First-principles data

According to DFT-PBEsol, Na2CoGeO4 (space group Pmn2_1) (-2% biaxial strain in the (100) plane) has a lattice parameter a of 6.457 Å, a b-axis lattice constant of 6.085 Å, a lattice parameter c of 5.247 Å, a crystal density of 3.891 g cm⁻³, a mean nearest-neighbor separation of 1.899 Å and a minimum first-shell distance around Ge of 1.757 Å.
At the DFT-PBE level, HfZrGe2O8 (space group I-4) (remark: doubtful) shows a m_h* (harmonic average over directions) of 2.130 m0.
At the DFT-PBEsol level, the sodium lithium tantalum oxide NaLiTa2O6 (space group R3) shows a crystal density of 7.213 g cm⁻³, a mean nearest-neighbor separation of 1.981 Å, a lattice parameter a of 5.329 Å and an average distance from the Ta site to its 6 nearest neighbors of 1.982 Å.
At the DFT-PBE level, Mg2SnGeO6 (space group R3) shows an effective mass of electrons of 0.30 m0.
According to DFT-PBEsol, Ge2TiO6 (space group I4/mmm) (on the lattice of Hf2TiO6) (remark: doubtful) has a DOS within ~0.2 eV of E_F of 0.122 states/eV per atom.
According to DFT-PBEsol, Ca5Bi3 intermetallic (space group P6_3/mcm) (on the lattice of Ba5Bi3) has a calculated energy gap of 0.00 eV.
According to DFT-PBE, the hafnium ruthenium nickel silicide Hf2RuNiSi2 (space group R-3m) (remark: doubtful: it includes the strain energy of another functional's geometry) has an E_f of -0.32 eV atom⁻¹.
In experiments on Cu2O (Pn-3m), the band gap is 2.17 eV (yellow series). At the r²SCAN+rVV10 level, cuprite (cuprous oxide) shows a calculated energy gap of 0.78 eV.
According to MACE-MPA-0 (machine-learned potential), LaSn2 intermetallic (space group Cmce) (remark: without LO-TO splitting) has a highest Γ-point phonon frequency of 130 cm-1.
According to MACE-MPA-0 (machine-learned potential), IrPt intermetallic (space group R-3m) (+3% biaxial strain in the (10-10) plane) has a volume per atom of 15.4 Å³/atom.
According to PBE0@PBE, Cd5MgS2Se4 (space group P3m1) has a calculated direct band gap of 2.412 eV.
In the lab, unstrained ZrTiO4 (alloy, Pbcn) shows a band gap of 3.65 eV (diffuse reflectance at room temperature). According to DFT (LDA), ZrTiO4 (zirconium titanate) (space group Cmmm) (+1.6% biaxial strain in the (100) plane, other dimensions held) has a calculated direct band gap of 2.150 eV.
At the DFT-PBE level, a free-standing 2D crystal of scandium niobium selenide ScNbSe6 (on the lattice of LuNbSe6) shows a DOS within ~0.2 eV of E_F of 0.338 states/eV per atom.
According to MACE-MPA-0 (machine-learned potential), Sn2Ge3SiN8 (space group C2/m) has a B_0 of 191 GPa.
According to DFT-PBE, TiZrSi2O8 (space group I-4m2) has a calculated direct band gap of 2.640 eV.
According to PET-OMAD-S (machine-learned potential), the tungsten tantalum nitride WTa3N4 (space group P-3m1) has a C44 of 228.3 GPa.